{"compound": "rhombohedral perovskite BiAlO3", "system": "-2.4% [11-20] uniaxial strain", "method": "r2SCAN", "remark": "doubtful", "hole effective mass (harmonic mean over directions) [m_0]": 1.627}
{"compound": "S2As2O9", "space_group": "P21/c, No. 14", "system": "at 2 GPa", "method": "rVV10", "conduction-band effective mass [m_0]": 1.35}
{"compound": "Mn8Co10NiPd", "space_group": "I4/mmm, No. 139", "method": "r2SCAN", "density of states N(E) averaged over approximately E_F ± 0.4 eV [states/eV per atom]": 0.858, "DOS spin polarization near E_F [%]": 25.33, "maximum spin magnetic moment on a single atom [Bohr magnetons]": 3.010}
{"compound": "AuCuZn4", "space_group": "C2/m, No. 12", "method": "HSE06", "formation energy per atom [eV per atom]": -0.1}
{"compound": "CaLaAlS4", "space_group": "P21/m", "method": "r2SCAN", "D_calc [g/cm^3]": 3.366, "mean nearest-neighbour distance [angstrom]": 2.395, "cell length a [angstrom]": 6.599, "b [angstrom]": 6.661, "c-axis lattice parameter [angstrom]": 7.863, "cell angle beta (conventional cell) [°]": 107.4}
{"compound": "Sr2Sc2O5", "space_group": "P4/mmm", "method": "v2-sregTM", "median photon energy of the optical transitions [eV]": 7.694}
{"compound": "WCo2", "space_group": "C2/m, No. 12", "method": "PBEsol", "density of states N(E) averaged over approximately E_F ± 0.2 eV [states/eV per atom]": 1.100, "G_VRH [GPa]": 134.3, "Hill-averaged Young's modulus [GPa]": 351.4, "VRH Poisson's ratio": 0.308, "longitudinal acoustic velocity (polycrystalline average) [km s⁻¹]": 5.843, "transverse elastic wave velocity in the polycrystal [km s⁻¹]": 3.078}
{"compound": "In4SbSe3", "space_group": "I4/mmm, No. 139", "method": "PET-OMAD-S (machine-learned potential)", "elastic stiffness constant C44 [GPa]": 18.02, "VRH Poisson's ratio": 0.311, "longitudinal acoustic velocity (polycrystalline average) [km s⁻¹]": 3.628, "transverse elastic wave velocity in the polycrystal [km s⁻¹]": 1.900, "θ_D from the mean sound velocity [K]": 216.3}
{"compound": "Sc3Co2Ag3", "space_group": "P-62m, No. 189", "method": "r2SCAN", "V/N [Å3/atom]": 17}
{"compound": "Hf6Ga2B", "space_group": "P4/mmm, No. 123", "method": "PBEsol", "V/N [Å3/atom]": 19}
{"compound": "Ni5Sn2", "space_group": "P4/mmm, No. 123", "system": "in the Pt5Sn2 lattice", "method": "HSE06", "elastic stiffness constant C33 [GPa]": 59.93, "elastic stiffness constant C44 [GPa]": 29.42, "VRH Poisson's ratio": 0.191, "longitudinal acoustic velocity (polycrystalline average) [km s⁻¹]": 2.963, "transverse elastic wave velocity in the polycrystal [km s⁻¹]": 1.832, "θ_D from the mean sound velocity [K]": 232.1}
{"compound": "Mg4ZnS5", "space_group": "R3m, No. 160", "method": "r2SCAN", "formation energy per atom [eV per atom]": -1.5}
{"compound": "HfZr2N", "space_group": "Immm, No. 71", "system": "biaxial ε_∥ = +1.5%, (001) plane", "method": "LDA", "density of states N(E) averaged over approximately E_F ± 0.2 eV [states/eV per atom]": 0.594, "⟨v_F⟩ [10⁵ m/s]": 3.553}
{"compound": "Hg3Cu7", "space_group": "C2/m, No. 12", "system": "+3% [001] uniaxial strain", "method": "vdW-DF", "density of states N(E) averaged over approximately E_F ± 0.2 eV [states/eV per atom]": 0.267}
{"compound": "BaHfSb2O8", "space_group": "C2/m, No. 12", "system": "biaxial ε_∥ = +0.75%, (001) plane", "method": "HSE06", "conduction-band effective mass [m_0]": 0.48}
{"compound": "Ir5Al", "space_group": "P4/mmm", "method": "PET-OMat-S (machine-learned potential)", "remark": "without LO-TO splitting", "ω_max(Γ) [cm⁻¹]": 306}
{"compound": "CsY2TlS4", "space_group": "P-6m2, No. 187", "method": "SG4", "compression modulus [GPa]": 47}
{"compound": "Sb2SO5", "space_group": "Cm", "system": "at 5 GPa", "method": "LDA", "calculated VBM–CBM gap [eV]": 2.0}
{"compound": "Mo6RhPd", "space_group": "Pm-3, No. 200", "method": "optB88-vdW", "density of states N(E) averaged over approximately E_F ± 0.2 eV [states/eV per atom]": 1.219}
{"compound": "rhombohedral As", "system": "biaxial ε_∥ = +2.4%, (0001) plane", "method": "rev-vdW-DF2", "V/N [Å3/atom]": 22, "measured": "unstrained As (R-3m): volume = 21.52 Å³/atom (299 K, diffraction)"}
{"compound": "Zr4RhCo3", "space_group": "P4/mmm, No. 123", "method": "WC", "remark": "doubtful: it includes the strain energy of another functional's geometry", "formation energy per atom [eV per atom]": -0.4}
{"compound": "GaAlAs2", "space_group": "P-4m2, No. 115", "system": "applied [100]–[001] shear of +1.8%", "method": "GFN1-xTB (tight binding)", "ΔE vs. the undeformed cell [meV atom⁻¹]": 0.861, "shear stress component [GPa]": 0.670}
{"compound": "MoPt3Ni", "space_group": "C2/c, No. 15", "method": "EAM (force field)", "V/N [Å3/atom]": 14}
{"compound": "CsMnF6", "space_group": "R-3m, No. 166", "method": "AM05+SOC", "total magnetic moment per atom [μB/atom]": 0.2}